Simulation summary

The (010) surface of PbSO3 (space group P21/m) (5.4 Å film) was studied in r2SCAN, where its calculated lowest direct bandgap equals 3.834 eV.
Within PBE0@PBE, a free-standing 2D crystal of 2H-SnS<sub>2</sub> (3-layer stack) is found to have a calculated lowest direct bandgap of 3.232 eV. As measured, bulk SnS2 (CdI2 type (C6), P-3m1) has a smallest direct gap of 2.88 eV (direct transition, optical absorption).
Within PBE, the (11-20) facet of rhombohedral ordered PbS<sub>0.5</sub>Se<sub>0.5</sub> (space group R-3m) (thickness t = 4.2 Å) is found to have a calculated lowest direct bandgap of 1.869 eV. As measured, bulk PbS0.5Se0.5 (alloy, Fm-3m) has a band gap of 0.33 eV (300 K).
The (100) facet of tetragonal Li<sub>2</sub>CaSiO<sub>4</sub> (space group I-42m) (thickness t = 5.0 Å) was studied in r2SCAN, where its calculated lowest direct bandgap equals 4.016 eV.
Within HSE06@PBE, the (010) surface of CaCdS2O8 (space group Amm2) (10.4 Å film) is found to have a calculated lowest direct bandgap of 5.661 eV.
Within LDA, a sheet of Sb6Se2Te7 (space group C2/m) (2 layers) is found to have a calculated lowest direct bandgap of 0.456 eV.
Within HSE06, the (10-11) facet of A-type Sc<sub>2</sub>O<sub>3</sub> (thickness t = 10.3 Å) is found to have a calculated lowest direct bandgap of 1.506 eV. Measurements on bulk Sc2O3 (Ia-3) find a band gap of 6.0 eV (approximate).
Within PBE0, the (11-20) surface of Ga5P3As2 (space group R3m) (5.9 Å film) is found to have a calculated lowest direct bandgap of 1.922 eV. In experiments on GaP0.6As0.4 (alloy, F-43m), the smallest direct gap is 2.16 eV (polycrystal, 1e+17 carriers per cm³, 300 K, electroreflectance).